PET-OMAD-S (machine-learned potential) predicts that rock-salt SrTe (Fm-3m) has a modulus of rigidity (Hill average) of 20.40 GPa, a VRH-averaged elastic modulus E of 50.61 GPa, an elastic stiffness constant C<sub>11</sub> of 80.71 GPa, an elastic stiffness constant C<sub>12</sub> of 8.43 GPa, an elastic stiffness constant C<sub>44</sub> of 13.63 GPa and a Poisson's ratio (Voigt–Reuss–Hill average) of 0.241.

PET-OMAD-S+D3(BJ) (machine-learned potential) gives cubic BAs (F-43m) a modulus of rigidity (Hill average) of 110.8 GPa, a VRH-averaged elastic modulus E of 263.2 GPa, an elastic stiffness constant C<sub>11</sub> of 251.6 GPa, an elastic stiffness constant C<sub>12</sub> of 84.67 GPa, an elastic stiffness constant C<sub>44</sub> of 134.0 GPa and a Poisson's ratio (Voigt–Reuss–Hill average) of 0.187. Experimentally, it has a shear modulus of 128 GPa (zincblende, single crystal, averaged), a Young's modulus of 388 GPa (cubic, single crystal), a C11 of 285 GPa (cubic, single crystal, 298 K), a C12 of 79.5 GPa (cubic, single crystal, 298 K), a C44 of 149 GPa (cubic, single crystal, 298 K) and a Poisson's ratio of 0.22 (cubic).

PBE+D3 gives GaAl2As3 (Imm2) a modulus of rigidity (Hill average) of 40.21 GPa and a VRH-averaged elastic modulus E of 101.1 GPa.

PET-MAD-S 1.6 (machine-learned potential) predicts that InGa2Sb3 (I-4m2) has a modulus of rigidity (Hill average) of 25.45 GPa, a VRH-averaged elastic modulus E of 64.33 GPa, an elastic stiffness constant C<sub>11</sub> of 83.72 GPa, an elastic stiffness constant C<sub>12</sub> of 17.67 GPa, an elastic stiffness constant C<sub>13</sub> of 34.35 GPa and an elastic stiffness constant C<sub>33</sub> of 68.37 GPa.

r2SCAN+D3(BJ) predicts that monoclinic Te (C2) has a modulus of rigidity (Hill average) of 15.44 GPa, a VRH-averaged elastic modulus E of 37.58 GPa and a Poisson's ratio (Voigt–Reuss–Hill average) of 0.217. When Te (A8, P3121) is measured, the shear modulus is 16.7 GPa. When Te (P3121) is measured, the Young's modulus is 41 GPa. When Te (hexagonal, P3121) is measured, the Poisson's ratio is 0.33.

PET-OMat-S (machine-learned potential) gives cubic BeFeNiSi (F-43m) a modulus of rigidity (Hill average) of 105.8 GPa, a VRH-averaged elastic modulus E of 273.9 GPa, an elastic stiffness constant C<sub>11</sub> of 309.0 GPa, an elastic stiffness constant C<sub>12</sub> of 179.4 GPa, an elastic stiffness constant C<sub>44</sub> of 146.9 GPa and a Poisson's ratio (Voigt–Reuss–Hill average) of 0.295.

PBE+D3(BJ) predicts that Sb₂SSeTe (Pm) has a modulus of rigidity (Hill average) of 22.08 GPa, a VRH-averaged elastic modulus E of 54.52 GPa and a Poisson's ratio (Voigt–Reuss–Hill average) of 0.234.

PBE predicts that In4AlP2As3 (R3m) has a modulus of rigidity (Hill average) of 29.16 GPa, a VRH-averaged elastic modulus E of 74.42 GPa, an elastic stiffness constant C<sub>11</sub> of 99.01 GPa, an elastic stiffness constant C<sub>12</sub> of 36.14 GPa, an elastic stiffness constant C<sub>13</sub> of 29.86 GPa and an elastic stiffness constant C<sub>33</sub> of 109.3 GPa.

PET-OMat-S (machine-learned potential) predicts that tetragonal Hf<sub>2</sub>ZrTi<sub>4</sub>N<sub>7</sub> (I4mm) has a modulus of rigidity (Hill average) of 142.1 GPa, a VRH-averaged elastic modulus E of 357.6 GPa, an elastic stiffness constant C<sub>11</sub> of 453.6 GPa, an elastic stiffness constant C<sub>12</sub> of 194.9 GPa, an elastic stiffness constant C<sub>13</sub> of 116.6 GPa and an elastic stiffness constant C<sub>33</sub> of 461.9 GPa.

SevenNet-l3i5+D3(BJ) (machine-learned potential) gives In3GaN4 (P-43m) a modulus of rigidity (Hill average) of 55.76 GPa, a VRH-averaged elastic modulus E of 147.9 GPa, an alloy formation enthalpy from the F-43m parent compounds InN and GaN of 22.09 meV per atom, a Poisson's ratio (Voigt–Reuss–Hill average) of 0.326, a Vickers hardness (empirical model) of 8.419 GPa and a polycrystalline longitudinal sound velocity of 5.693 km s⁻¹.

PBE predicts that cubic Ge<sub>5</sub>C<sub>3</sub> (P-43m) has a modulus of rigidity (Hill average) of 93.59 GPa, a VRH-averaged elastic modulus E of 223.3 GPa, a largest normal-mode wavenumber at the simulation cell's Brillouin-zone center of 582.2 cm-1, a mixing energy relative to C and Ge in the Fd-3m structure of 600.9 meV per atom, a Vickers hardness (empirical model) of 14.13 GPa and a polycrystalline longitudinal sound velocity of 6.630 km s⁻¹.

PET-OMat-S+D3(BJ) (machine-learned potential) gives rhombohedral BiSb<sub>3</sub>I<sub>12</sub> (R3) a modulus of rigidity (Hill average) of 7.25 GPa, a VRH-averaged elastic modulus E of 17.91 GPa, a largest normal-mode wavenumber at the simulation cell's Brillouin-zone center of 172.9 cm-1 and an alloy formation enthalpy from the R-3 parent compounds BiI<sub>3</sub> and SbI<sub>3</sub> of 0.470 meV per atom.

PBE predicts that Ba6SiGeI4 (Fdd2) has a modulus of rigidity (Hill average) of 10.35 GPa and a VRH-averaged elastic modulus E of 26.04 GPa.

SevenNet-l3i5 (machine-learned potential) gives monoclinic SnSiGe<sub>2</sub>O<sub>8</sub> (P2) a modulus of rigidity (Hill average) of 110.5 GPa, a VRH-averaged elastic modulus E of 282.3 GPa, a largest normal-mode wavenumber at the simulation cell's Brillouin-zone center of 772.9 cm-1, an alloy formation enthalpy from the P2 parent compounds SnGe<sub>3</sub>O<sub>8</sub> and SnSi<sub>3</sub>O<sub>8</sub> of -8.684 meV per atom, a Poisson's ratio (Voigt–Reuss–Hill average) of 0.277 and a polycrystalline longitudinal sound velocity of 7.753 km s⁻¹.

r2SCAN+D4 predicts that NaLiH2 (P4/mmm) has a modulus of rigidity (Hill average) of 28.71 GPa, a VRH-averaged elastic modulus E of 64.58 GPa and an alloy formation enthalpy from the Fm-3m parent compounds LiH and NaH of 63.13 meV per atom.

SevenNet-l3i5 (machine-learned potential) gives Ag2PdSn (P21/m) a modulus of rigidity (Hill average) of 14.88 GPa, a VRH-averaged elastic modulus E of 42.30 GPa, a Poisson's ratio (Voigt–Reuss–Hill average) of 0.421, a polycrystalline longitudinal sound velocity of 3.308 km s⁻¹, a polycrystalline shear wave velocity of 1.221 km s⁻¹ and a θ<sub>D</sub>^el of 156.5 K.

PBEsol gives SnSiC2 (P-4m2) a modulus of rigidity (Hill average) of 122.2 GPa, a VRH-averaged elastic modulus E of 297.2 GPa, an alloy formation enthalpy from the F-43m parent compounds SiC and SnC of 98.81 meV per atom, a Poisson's ratio (Voigt–Reuss–Hill average) of 0.216, a polycrystalline longitudinal sound velocity of 7.830 km s⁻¹ and a polycrystalline shear wave velocity of 4.711 km s⁻¹.

PET-OMat-S (machine-learned potential) gives tetragonal NbTe<sub>4</sub> (P4/mcc) a modulus of rigidity (Hill average) of 12.52 GPa, a VRH-averaged elastic modulus E of 32.50 GPa, an elastic stiffness constant C<sub>11</sub> of 48.78 GPa, an elastic stiffness constant C<sub>12</sub> of 12.81 GPa, an elastic stiffness constant C<sub>13</sub> of 19.65 GPa and an elastic stiffness constant C<sub>33</sub> of 39.99 GPa.

MACE-MPA-0 (machine-learned potential) predicts that CoCu5 (P2/m) has a modulus of rigidity (Hill average) of 55.65 GPa, a VRH-averaged elastic modulus E of 147.3 GPa, a Poisson's ratio (Voigt–Reuss–Hill average) of 0.323, a polycrystalline longitudinal sound velocity of 4.917 km s⁻¹, a polycrystalline shear wave velocity of 2.513 km s⁻¹ and a θ<sub>D</sub>^el of 367.9 K.

PET-MAD-S 1.6+D3(BJ) (machine-learned potential) gives Al2CS (P3m1) a modulus of rigidity (Hill average) of 66.47 GPa, a VRH-averaged elastic modulus E of 163.2 GPa, an elastic stiffness constant C<sub>11</sub> of 229.5 GPa, an elastic stiffness constant C<sub>12</sub> of 61.25 GPa, an elastic stiffness constant C<sub>13</sub> of 31.83 GPa and an elastic stiffness constant C<sub>33</sub> of 195.9 GPa.

PET-OMAD-S (machine-learned potential) predicts that monoclinic Hg<sub>2</sub>AlIn<sub>3</sub>Se<sub>8</sub> (C2) has a modulus of rigidity (Hill average) of 16.20 GPa, a VRH-averaged elastic modulus E of 41.22 GPa, a largest normal-mode wavenumber at the simulation cell's Brillouin-zone center of 357.5 cm-1, an alloy formation enthalpy from the I-4 parent compounds HgIn<sub>2</sub>Se<sub>4</sub> and HgAl<sub>2</sub>Se<sub>4</sub> of 1.792 meV per atom, a Poisson's ratio (Voigt–Reuss–Hill average) of 0.272 and a polycrystalline longitudinal sound velocity of 2.915 km s⁻¹.

MACE-MPA-0 (machine-learned potential) gives monoclinic Hf<sub>3</sub>Zr<sub>3</sub>N<sub>4</sub>O<sub>6</sub> (Cm) a modulus of rigidity (Hill average) of 75.25 GPa, a VRH-averaged elastic modulus E of 197.5 GPa and a Poisson's ratio (Voigt–Reuss–Hill average) of 0.312.

PBE gives Pt a modulus of rigidity (Hill average) of 55.36 GPa, a VRH-averaged elastic modulus E of 154.6 GPa, an elastic stiffness constant C<sub>11</sub> of 306.6 GPa, an elastic stiffness constant C<sub>12</sub> of 220.6 GPa, an elastic stiffness constant C<sub>44</sub> of 65.57 GPa and a Poisson's ratio (Voigt–Reuss–Hill average) of 0.397. Experiment gives Pt (Fm-3m) a shear modulus of 61 GPa (fcc), a Young's modulus of 168 GPa (293 K), a C11 of 347 GPa (fcc), a C12 of 251 GPa (fcc), a C44 of 76.5 GPa (single crystal, 300 K) and a Poisson's ratio of 0.39 (298 K).

MACE-MPA-0+D3(BJ) (machine-learned potential) predicts that monoclinic SnGeSe<sub>4</sub> (C2/m) has a modulus of rigidity (Hill average) of 15.97 GPa, a VRH-averaged elastic modulus E of 40.41 GPa and a Poisson's ratio (Voigt–Reuss–Hill average) of 0.265.